First-principles data

Task: estimate the r2SCAN+rVV10 result for lanthanum oxytelluride (P-3m1).
Answer: cell volume per atom 22.4 A^3/atom
As measured, La2O2Te (I4/mmm) has a volume of 22.26 Å³/atom (diffraction).

Q: What does HSE06 give for Cs2TeF6 (Fm-3m)?
A: The cell volume per atom is 23.9 A^3/atom.

Q: What does r2SCAN give for TiVRe2 (Fm-3m)?
A: The modulus of rigidity (G) is 119 GPa and the tensile modulus is 312 GPa.

Task: estimate the r2SCAN result for IrZnIn2 (P63/mmc).
Answer: theoretical density 11.00 g/cc, energy above the lowest-energy combination of other phases 26 meV/atom, E_coh per atom 3.59 eV/atom and density of states at the Fermi energy 0.21 per eV per atom

Task: estimate the PBEsol+U+V result for NiCo2O2(BO3) (P2/m) (element: Co).
Answer: average Hubbard interaction ⟨U⟩ by the linear-response (LR) method 8.05 eV, average metal–ligand intersite Hubbard V from linear response 0.96 eV and d-state share of the valence band edge calculated with PBEsol+U+V 23 %

Q: What does r2SCAN+rVV10 give for TcSe2O6 (Imm2)?
A: The total magnetic moment per atom is 0.00 Bohr magnetons per atom.

Q: What does constrained RPA (on r2SCAN's bands without spin) give for rock-salt MnO (Fm-3m) (bands: r2scan)?
A: The Hubbard parameter U of the frontier d bands in the constrained random-phase approximation is 5.5 eV, the cRPA Hund's coupling J for the frontier d bands is 0.57 eV, the correlation strength U/W of the frontier d bands from constrained RPA is 1.12 and the ratio (cost of electron transfer between two ions)/(orbital broadening by hopping) is 2.29.

Q: What does PBE give for La3US4 (Cmmm)?
A: The largest local moment is 2.29 Bohr magnetons, the J_s is 0.00 T, the Fermi-level spin polarization magnitude is 0.0 % and the energy gain of the FM state over the most stable alternative spin configuration is -52 meV per magnetic atom.

Task: estimate the r2SCAN+rVV10 result for double perovskite Cs2AgGaBr6.
Answer: theoretical density 4.96 g/cc, energy above the lowest-energy combination of other phases 40 meV/atom and E_coh per atom 2.98 eV/atom

Task: estimate the r2SCAN+U result for SrGd2Fe2O7 (I4/mmm).
Answer: cell volume per atom 12.8 A^3/atom

Q: What does PBE linear response, Monte Carlo give for Sc2Fe3Co (R-3m) (transition: Curie)?
A: The T_C (linear response) is 927 K.

Task: estimate the r2SCAN result for BaLaMn2O6 (P4/mmm).
Answer: largest local moment 2.99 Bohr magnetons, J_s 0.69 T, Fermi-level spin polarization magnitude 100 % and energy gain of the FM state over the most stable alternative spin configuration 19 meV per magnetic atom
When it is measured, the saturation moment per atom is 0.6 μB (A-site ordered perovskite, tetragonal, in 5 T field, magnetization).

Task: estimate the r2SCAN+U result for Li2ZnMo2O5 (Cm).
Answer: calculated band gap 2.34 eV

Q: What does r2SCAN give for Y2NiIr (Pmc2_1) (no spin)?
A: The bulk modulus B is 98 GPa.

Task: estimate the r2SCAN+U result for V7O8 (Amm2).
Answer: calculated minimum direct band gap 0.48 eV

Task: estimate the HSE06+D3 result for MnNb2S4 (Pnnm).
Answer: heat of formation -1.35 eV/atom